DFT results

According to TPSS, Pb2Ge5Si5 (P3m1) has a N(E) within ~0.4 eV of E_F of 0.110 states/eV per atom.

According to PBEsol, a neutral Zr vacancy in Zr2TiN3 (P-3m1) (24-atom cell) has a N(E) within ~0.4 eV of E_F of 0.324 states/eV per atom.

According to HSE06@PBE, GeSiO4 (Cmmm) has a computed direct band gap of 5.181 eV.

According to PBE, a 2D sheet of MnTiI6 (R3) (1 layer) has a magnetic moment per atom of 0.6 μB/atom.

According to rev-vdW-DF2, a (10-10) film of ZrN (about 8 Å thick, with Nb for the outermost Zr) has a work function of 3.7 eV.

At the PBE level, the (11-20) surface of TlVC2 (R3m) (3.5 Å film) shows a computed direct band gap of 0.411 eV.

According to r²SCAN, substitutional Pb on the Al site in AlBN2 (P-4m2) (1 in 8) has a total spin magnetic moment of the cell of 1 μB and a max. atomic spin moment m_s of 0.158 μB.

At the PBE level, AlIn5P3As3 (Cm) (remark: doubtful: the gap is so narrow that the bands may be inverted) shows a hole effective mass (harmonic mean over directions) of 0.066 m_e.

According to r²SCAN, a neutral Co-on-Pt antisite defect (next to 2 Co, 2 Pt and 6 Si) in CoPt2NiSi4 (Pm) (32-atom cell) has an average outward displacement of the defect's nearest neighbors of -0.072 angstrom and a max. displacement of host atoms of 0.147 angstrom.

At the WC level, a Ti3CN2(001) slab (Immm) (18.2 Å film) shows a N(E) within ~0.2 eV of E_F of 0.372 states/eV per atom.

According to PET-OMat-S (machine-learned potential), MnV3Fe4Co4Si4 (P-43m) has a G_Hill of 99.59 GPa, a Hill Young's modulus E_H of 260.3 GPa, an ω_max(Γ) of the simulation cell of 398.6 cm-1, an alloy formation enthalpy from the F-43m parent compounds VFeCoSi and MnFeCoSi of -3.394 meV atom⁻¹, an isotropic Poisson ratio (VRH) of 0.307 and a v_L (polycrystal) of 7.029 km s⁻¹.

At the PBE level, a HfMoN2(11-20) slab (P-6m2) (4.4 Å film) (remark: doubtful: it includes the strain energy of another functional's geometry) shows an E_surf of 2.3 J m-2.

According to PBEsol, a Hf2ZrMoPb2(001) slab (Immm) (22.7 Å film) has a ⟨d_NN⟩ of 2.916 angstrom, a slab thickness d between the centres of the outermost atoms of 20.23 angstrom and a minimum atomic pair distance r_min of 2.809 angstrom.

According to LDA, a FeAl(110) slab (Pm-3m) (10.2 Å film) has a N(E) within ~0.2 eV of E_F of 1.066 states/eV per atom, a spin polarization P close to the Fermi level of -56.52 % and a max. atomic spin moment m_s of 1.763 μB.

According to r2SCAN+D4, a neutral F monovacancy in RbAsF6 (R-3) (24-atom cell) has a total spin magnetic moment of the cell of 1 μB and a max. atomic spin moment m_s of 0.123 μB.

At the PBE+D3(BJ) level, a sheet of ZrNBr (R-3m) (1 layer) shows a hole effective mass (harmonic mean over directions) of 1.674 m_e.

At the RPBE level, substitutional O on the H site (site 3 of 3) in Ba2CuH6 (Cmce) (8.33% O) shows a N(E) within ~0.4 eV of E_F of 0.164 states/eV per atom.

According to PBE, substitutional Ge on the Sb site (next to 1 Al and 3 Ga) in InGa2Al2Sb5 (R3m) (1 in 20) has a substitutional energy of 0.6 eV.

According to PBE, AgPS3 (C2/m) has a lattice constant a of 10.94 angstrom, a b-axis length of 7.292 angstrom, a unit-cell edge length c of 7.746 angstrom, a ρ_calc of 3.092 g/cm³, a ⟨d_NN⟩ of 2.158 angstrom and a β (conventional cell) of 125.2 deg. Measurements on AgPS3 (C2/m) find a = 11.21, b = 6.998 Å (X-ray diffraction, on the paper's own axes).

At the PBEsol level, Ni4GeSi3 (Amm2) shows a N(E) within ~0.4 eV of E_F of 0.301 states/eV per atom.

At the PBE+D3(BJ) level, NbSTe (R3m) shows a ΔH_f of -0.8 eV per atom.

At the LDA level, InAlPSb (P3m1) shows a N(E) within ~0.4 eV of E_F of 0.118 states/eV per atom.

According to LDA, a neutral N vacancy in Ti2CN (R-3m) (28-atom cell, from the pure elements) has a formation enthalpy of 3.1 eV.

At the r²SCAN level, Cd2H3F (Pn-3m) shows a ΔH_f of -0.3 eV per atom.

At the PBE+D3 level, substitutional Cd on the Au site in Au2S (Pn-3m) (1 in 16) (remark: doubtful: it includes the strain energy of another functional's geometry) shows a substitutional energy of 0.7 eV.

At the PBEsol level, a HfVO4(010) slab (Cmmm) (6.6 Å film) shows a magnetic moment per atom of 0.2 μB/atom.

According to LAK, a neutral Zr monovacancy in HfZr2TiO8 (I-42m) (24-atom cell) has a total spin magnetic moment of the cell of 4 μB and a max. atomic spin moment m_s of 0.668 μB.

At the PBE level, Ti3SiO8 (Immm) (remark: doubtful: it includes the strain energy of another functional's geometry) shows a ΔH_f of -2.8 eV per atom.

At the LDA level, HfZrC2 (R-3m) (remark: doubtful) shows a N(E) within ~0.4 eV of E_F of 0.145 states/eV per atom.

At the PET-OMat-S (machine-learned potential) level, a MgZn4S5(11-20) slab (R3m) (5.8 Å film) shows an E_surf of 0.5 J m-2.

At the WC level, substitutional Zr on the Ta site in Li2TaNbO6 (R3) (1 in 4) shows a total spin magnetic moment of the cell of 0.995 μB and a max. atomic spin moment m_s of 0.091 μB.

At the LDA level, a 2D sheet of ZrSnSe4 (P2/m) (2 layers) shows a work function of 6.1 eV.